Computed values

Compound  Symmetry  Case  Functional  Remark  Result  experiment
Rb2Sb2STe2Se  P1, no. 1  -  DFT (PBEsol)  -  B0 12 GPa  -
GaAl2As2Sb  Imm2, no. 44  under biaxial strain of +3.6% in the (010) plane  DFT (PBEsol)  without LO-TO splitting  highest-frequency Γ mode without LO–TO splitting 329 cm-1  -
BaZnSbH  P3m1, no. 156  -  HSE06 hybrid DFT  -  calculated Eg (direct) 1.959 eV; harmonic average of the effective mass of holes over crystal directions 0.219 mₑ  -
hcp gold  -  -  DFT (PBEsol)  -  ρ0λ along c 8.607 10⁻¹⁶ Ω m²  -
PtAg5  P-62m  -  DFT (PBEsol)  -  ab-plane ρ × λ 10.04 10⁻¹⁶ Ω m²; ρ0λ along c 10.89 10⁻¹⁶ Ω m²; Hill-averaged Poisson ratio 0.368; longitudinal wave velocity of the polycrystalline aggregate 3.954 km/s; transverse elastic wave velocity in the polycrystal 1.807 km/s; Debye temperature derived from elastic moduli 239.1 K  -
CoRh3As4  Pm, no. 6  -  r2SCAN+rVV10  -  calculated Eg 0.00 eV  -
copper metavanadate  P-1, no. 2  +0.5% uniaxial strain parallel to [001]  SCAN+rVV10  -  largest on-site spin moment 0.683 μ_B  unstrained CuV2O6 (triclinic, P-1): ordered moment = 0.72 μB (for Cu, 0 K, powder neutron diffraction with NMR extrapolation)
ZrInSe  P4/nmm, no. 129  -  HSE06 hybrid DFT  -  DOS within ~0.2 eV of EF 0.331 states/eV per atom  -